Calculated properties

Q: What does DFT-LDA give for C54-TiSi2?
A: The DOS near EF (about ±0.2 eV) is 0.362 states/eV per atom.

Q: What does PET-OMAD-S (machine-learned potential) give for Cd6Zn4S6Te3Se (P1)?
A: The ΔHf is -0.57 eV per atom.

Task: estimate the PBEsol+D3(BJ) result for a (010)-oriented surface of Al3GaPAs3 (#8) (6.0 Å film) (remark: doubtful: it includes the strain energy of another functional's geometry).
Answer: specific surface energy 1.14 J/m²

Q: What does LAK give for a (100)-oriented surface of TaAs (#109) (6.9 Å film)?
A: The electron affinity (EA) is 4.82 eV.

Q: What does PBE+D3(BJ) give for CdI2-type HfS2?
A: The volume per atom is 21.6 Å³ per atom.

Q: What does GGA-PBEsol give for Ga3In3AsP5 (#8)?
A: The mass per unit volume is 4.687 g/cm³, the mean NN distance is 2.418 Å, the lattice parameter a is 6.965 Å, the lattice parameter b is 12.06 Å, the lattice parameter c is 7.002 Å and the β (conventional cell) is 109.3 deg.

Task: estimate the DFT-LDA result for 2H-VS2 (P63/mmc).
Answer: magnetization M 0.00 Bohr magnetons per atom

Task: estimate the HSE06@PBE result for a nanosheet of PtSn2S3Se3 (#8) (2 layers) (remark: doubtful).
Answer: ionisation energy 6.26 eV

Task: estimate the PBE+D3(BJ) result for a nanosheet of ScLaTe3 (#156) (1 layer).
Answer: hole effective mass (harmonic mean over directions) 0.579 mₑ

Task: estimate the r²SCAN result for a (110)-oriented surface of AlGaMn2 (#47) (8.7 Å film).
Answer: electron work function 4.67 eV

Q: What does r²SCAN give for PdPt7GeSi7 (#6)?
A: The lattice parameter a is 5.628 Å, the lattice parameter b is 7.223 Å and the lattice parameter c is 5.994 Å.

As measured, NbNaO3 (R3c) has a volume of 11.93 Å³/atom (84 K, diffraction).
Q: What does SevenNet-l3i5 (machine-learned potential) give for NbNaO3 (#161)?
A: The volume per atom is 12.6 Å³ per atom.